DFT results

Hf2 O1 Zr2 [P-3m1, trigonal] | TPSS | cell volume per atom 18.5 Å^3/atom
YRe2Ga2C [P4/mmm] | HISS | cell volume per atom 15.4 Å^3/atom
Co2 Fe3 [C2/m, monoclinic], (001) biaxial strain, ε = -1.2% | PET-OMat-S (machine-learned potential) | cell volume per atom 11.3 Å^3/atom
tetragonal MoB, (100) biaxial strain, ε = +1.6% | HSE06 | cell volume per atom 10.4 Å^3/atom; vs observed: unstrained MoB (I41/amd): volume = 10.23 Å³/atom (diffraction)
Mg5 Nb1 O6 [C2/m, monoclinic] | HSE06 (remark: doubtful: a missing or small moment may come from starting with too little spin, or none) | cell volume per atom 9.8 Å^3/atom
Au1 Li1 Sc1 Tl1 [F-43m, cubic] | PBEsol | cell volume per atom 18.0 Å^3/atom
ordered GaSb0.375As0.625 [I-4m2, tetragonal] | PET-MAD-S 1.6+D3(BJ) (machine-learned potential) | cell volume per atom 24.6 Å^3/atom
TaWMo2S8 [P3m1], +1% biaxial strain in the (0001) plane | rVV10 | cell volume per atom 19.2 Å^3/atom
TiMnCoSn [F-43m] | mBEEF | cell volume per atom 13.6 Å^3/atom
Mo3 Ti1 [Immm, orthorhombic] | EAM (force field) | cell volume per atom 16.0 Å^3/atom
Pb4CdSe2Te3 [R3m] | HSE06 | cell volume per atom 31.0 Å^3/atom
RbTaF6 [Fm-3m] | SG4 | cell volume per atom 26.6 Å^3/atom
SrMg2H6 [P4/mmm], at 8 GPa | N12 | cell volume per atom 10.6 Å^3/atom
Ir1 Sb1 Ti6 [Pm-3, cubic] | r2SCAN+SOC | cell volume per atom 16.5 Å^3/atom
ordered W0.5Mo2.5Pt [P-4m2, tetragonal] | r2SCAN | cell volume per atom 15.5 Å^3/atom
Cu1 Li2 [P4/mmm, tetragonal] | MACE-MPA-0 (machine-learned potential) | cell volume per atom 15.0 Å^3/atom